Computed values

Formula & Space group & Case & Method & Work function φ [eV] & lab value \\
\hline
Au$_2$AgSn & Cmcm & (001) surface, thickness t = 4.9 Å & LDA & 4.87 & - \\
ZrTaSi4 & F222 & (110) surface, 6.4 Å film & GGA-PBEsol & 4.15 & - \\
fcc copper & - & (311) surface, thickness t = 10.7 Å & LDA & 4.82 & work function = 4.42 eV ((311) face) \\
rock-salt titanium nitride & - & (001) surface, thickness t = 6.3 Å & GGA-PBE & 2.85 & TiN (Fm-3m): work function = 4.7 eV \\
Sr$_2$CuO$_2$I$_2$ & I4/mmm & atomically thin sheet, 3-layer stack & PBE+D3(BJ) & 6.01 & - \\
Ga2AsBi & R3m & (11-20) surface, 6.3 Å film & revPBE & 4.30 & - \\
B2 iron monoaluminide & - & (110) surface, thickness t = 6.1 Å & GGA-PBE & 4.70 & - \\
ordered Sb$_2$Se$_{1.5}$Te$_{1.5}$ & - & substitutional arsenic impurity at the selenium site (6-fold site) in a sheet, 1/6 substitution & LDA & 5.39 & - \\